First-principles data

## cubic CuAl$_{3}$ (Pm$\bar{3}$m, cubic)
PET-OMAD-S (machine-learned potential) results
volume: 14.7 Å³ per atom

## rocksalt vanadium(III) nitride (Fm$\bar{3}$m, cubic)
r²SCAN results
density of states within about 0.2 eV of the Fermi level: 0.813 states/eV per atom
mean Fermi velocity: 4.333 10⁵ m/s
elastic constant C12: 178.0 GPa
elastic constant C44: 143.5 GPa
experimental value: VN (Fm-3m): C44 = 133 GPa (film, line-focus acoustic microscopy); VN (cubic, Fm-3m): C12 = 142 GPa (epitaxial single-crystal film on MgO(001), 2.6 um thick, SAW velocity directional variation)